DFT results

Formula; Space group; System; experimental value; Theory; Remark; Result
tetragonal TiZrCu2; P4mm; -; -; DFT (LDA); -; "density of states within about 0.2 eV of the Fermi level 0.619 states/eV per atom; mean Fermi velocity 4.204 10⁵ m/s"
InWN3; R3c; -; -; DFT-HSE06; -; calculated band gap 2.46 eV
Y2PtNi; P4/mmm; -; -; DFT-r2SCAN; doubtful; mean Fermi velocity 6.358 10⁵ m/s
Y3PtZn2; P4/mmm; -; -; DFT-HSE06; -; calculated band gap 0.00 eV
rhombohedral In3Al2SbAs4; R3m; -; -; PET-MAD-S 1.6 (machine-learned potential); -; formation energy -0.39 eV per atom
orthorhombic Zr3Ga5; Pmmm; -; -; PET-MAD-S 1.6 (machine-learned potential); -; formation energy -0.60 eV per atom
orthorhombic MgHg2ZnTe4; Pmm2; -; -; PET-MAD-S 1.6 (machine-learned potential); -; bulk modulus 41 GPa
trigonal SrPtSeO6; P312; lattice fixed to that of SrPtWO6; -; DFT-HSE06; -; calculated band gap 3.48 eV
tetragonal MgCdO2; I-42d; -; -; LAK; -; volume 14.2 Å³ per atom
rhombohedral LaBi4AgS8; R3m; -; -; WC; doubtful: it includes the strain energy of another functional's geometry; formation energy -0.62 eV per atom
tetragonal Sc2Zr2Ag; I4/mmm; -; -; BEEF-vdW; -; density of states within about 0.2 eV of the Fermi level 1.322 states/eV per atom
triclinic ZrAuCl6; P-1; under biaxial strain of -3% in the (010) plane; -; r2SCAN+D3(BJ); -; volume 24.3 Å³ per atom
trigonal Sn2ZnSSe2; P3m1; -; -; PET-MAD-S 1.6 (machine-learned potential); without LO-TO splitting; highest zone-center phonon 310 cm⁻¹
tetragonal NbSiP; P4/nmm; -; -; BLYP; -; volume 16.2 Å³ per atom
hexagonal HfNbCSn; P63mc; -; -; MACE-MPA-0 (machine-learned potential); -; "shear modulus (Hill average) 93.24 GPa; Young's modulus (Hill average) 238.0 GPa; elastic constant C11 298.1 GPa; elastic constant C12 129.1 GPa; elastic constant C13 109.2 GPa; elastic constant C33 304.4 GPa"
monoclinic CdInGaSe2Te2; C2; -; -; optB88-vdW; -; formation energy -0.46 eV per atom
triclinic tin(IV) oxide; P1; -; SnO2 (P42/mnm): band gap 3.5 eV (approximate); DFT-HSE06; -; calculated smallest direct gap 4.079 eV
orthorhombic CoNiSi2; Pmc21; -; -; DFT-PBEsol; -; density of states within about 0.2 eV of the Fermi level 0.326 states/eV per atom
monoclinic Ba3Sr5Sn16; Pm; -; -; PET-OMAD-S (machine-learned potential); -; volume 32.0 Å³ per atom
triclinic AgCdVSO3; P1; -; -; DFT (LDA); -; calculated band gap 1.66 eV
orthorhombic sulfurous anhydride; Aea2; external pressure of 1 GPa; SO2 (Aea2) at ambient pressure: volume 18.45 Å³/atom (143 K, diffraction); HSE06+D3; -; volume 17.1 Å³ per atom
orthorhombic Rb2PdTeSe; Imm2; -; -; DFT-r2SCAN; doubtful; hole mass (harmonic mean over directions) 1.147 m_e
TiPt6Pd; P4/mmm; +1% biaxial strain in the (001) plane; -; DFT-r2SCAN; -; strain normal to the (001) plane -1.212 %
LuZr3; P4/mmm; -; -; DFT-HSE06; -; volume 25.1 Å³ per atom
tetragonal PtRh4Au4; I4/mmm; -; -; BEEF-vdW; -; "spin polarisation near the Fermi level -23.15 %; largest spin moment on one atom 0.845 μB; energy of mixing from Pt5Au4 and Rh5Au4 in the I4/mmm structure -5.533 meV/atom"
orthorhombic Sn4SSe3; Pmmm; -; -; DFT-r2SCAN; -; lowest optical phonon at the zone centre (negative if imaginary) -102.3 cm⁻¹
Rb3WS4; I-43m; -; -; DFT-PBEsol; -; "density of states within about 0.4 eV of the Fermi level 0.541 states/eV per atom; elastic constant C11 41.58 GPa; elastic constant C12 3.84 GPa; elastic constant C44 -4.44 GPa; highest zone-centre vibration of the computed cell 426.6 cm⁻¹"
trigonal In4NAs3; P3m1; -; -; SG4; -; volume 24.7 Å³ per atom
L12 Mn3Pt; Pm-3m; -; -; PET-OMat-S (machine-learned potential); -; lowest optical phonon at the zone centre (negative if imaginary) 132.6 cm⁻¹
Ti4GaSnN2; P-6m2; -; -; r2SCAN+SOC; -; formation energy -1.24 eV per atom
orthorhombic Na2InGaH4; Amm2; uniaxial [001] strain of +1.6%; -; DFT-r2SCAN; -; "lattice constant a 4.561 Å; lattice constant b 4.978 Å; lattice constant c 11.52 Å; density 2.980 g/cm³; mean distance to the nearest neighbour 1.900 Å; shortest distance from Na to its first shell of neighbours 2.423 Å"
tetragonal NaBaNb2O6; P4/mmm; -; -; SevenNet-0 (machine-learned potential); -; bulk modulus 169 GPa